Simulation summary

Q: What does HSE06 give for Bi2MgS4 (R-3m)?
A: The theoretical least direct gap is 1.76 eV, the theoretical band gap with spin-orbit coupling is 1.07 eV and the theoretical least direct gap with spin-orbit coupling is 1.07 eV.

Q: What does HSE06 give for Na5PuO4 (#12)?
A: The theoretical least direct gap is 0.69 eV.

Task: estimate the GW (G0W0 from r²SCAN) result for Ag3VSe3S (R3m).
Answer: theoretical least direct gap 1.82 eV, quasiparticle weight at valence top 0.74, quasiparticle weight at conduction bottom 0.67, theoretical band gap with spin-orbit coupling 1.55 eV and theoretical least direct gap with spin-orbit coupling 1.82 eV

Q: What does r²SCAN+rVV10 give for C13H8ClCuN5O (P21/m)?
A: The theoretical least direct gap is 1.68 eV.

Task: estimate the HSE06 result for CaTmInCl6 (#163) (remark: 4f levels left out).
Answer: theoretical least direct gap 4.71 eV

Experimentally, MnF2 (rutile, P42/mnm) has a band gap of 9.0 eV.
Q: What does HSE06 give for manganese(II) fluoride (MnF2) (#225)?
A: The theoretical least direct gap is 5.30 eV.

Q: What does HSE06 give for GePoO4 (I41/amd)?
A: The theoretical least direct gap is 4.74 eV, the theoretical band gap with spin-orbit coupling is 3.48 eV and the theoretical least direct gap with spin-orbit coupling is 3.57 eV.

Q: What does HSE06 give for Sr2PaScBi4 (#10)?
A: The theoretical least direct gap is 0.43 eV and the theoretical band gap with spin-orbit coupling is 0.00 eV.

Q: What does HSE06 give for TlPu(SO4)2 (C2/m)?
A: The theoretical least direct gap is 3.75 eV.

Q: What does HSE06 give for La3SbPN (#11)?
A: The theoretical least direct gap is 0.15 eV, the theoretical band gap with spin-orbit coupling is 0.07 eV and the theoretical least direct gap with spin-orbit coupling is 0.10 eV.

Task: estimate the HSE06 result for ZnCoSi2O6 (C2/c).
Answer: theoretical least direct gap 4.58 eV

Q: What does HSE06 give for silver nitrate (AgNO3) (#167)?
A: The theoretical least direct gap is 3.47 eV and the theoretical band gap with spin-orbit coupling is 3.35 eV.

Task: estimate the r²SCAN+U result for Cs2UI6 (#225).
Answer: theoretical least direct gap 1.57 eV and theoretical band gap with spin-orbit coupling 1.45 eV

When Al2O3 (α, R-3c) is measured, the band gap is 8.8 eV (300 K).
Q: What does GW (G0W0 from r²SCAN) give for Al2O3 (C2/m)?
A: The theoretical least direct gap is 8.19 eV, the quasiparticle weight at valence top is 0.81 and the quasiparticle weight at conduction bottom is 0.87.

Task: estimate the r2SCAN result for BaPb(CO3)2 (#15).
Answer: theoretical least direct gap 4.98 eV and theoretical band gap with spin-orbit coupling 4.27 eV

Q: What does HSE06 give for C5H8O4 (#15)?
A: The theoretical least direct gap is 6.84 eV and the theoretical band gap with spin-orbit coupling is 6.82 eV.

Q: What does HSE06 give for SrMnF6 (#166)?
A: The theoretical least direct gap is 5.26 eV.

Task: estimate the HSE06 result for ZnGa2Po4 (#111).
Answer: theoretical least direct gap 0.50 eV and theoretical band gap with spin-orbit coupling 0.00 eV

Q: What does HSE06 give for K2PdSe2 (Immm)?
A: The theoretical least direct gap is 2.37 eV and the theoretical band gap with spin-orbit coupling is 1.64 eV.

Task: estimate the HSE06 result for Na3In3TcO8 (#166).
Answer: theoretical least direct gap 2.93 eV

Q: What does r²SCAN+U give for TlAcFe2O6 (#44)?
A: The theoretical least direct gap is 1.36 eV and the theoretical band gap with spin-orbit coupling is 0.87 eV.

Q: What does HSE06 give for AcNpTiO6 (#149)?
A: The theoretical least direct gap is 3.04 eV.

When Bi2MnTe4 (R-3m) is measured, the band gap is 0.17 eV (single crystal, 30 K, infrared interband onset).
Q: What does HSE06 give for manganese bismuth telluride (Bi2MnTe4) (#166)?
A: The theoretical least direct gap is 1.20 eV.

Q: What does r²SCAN+rVV10 give for Rb3CuSe2 (#167)?
A: The theoretical least direct gap is 2.08 eV.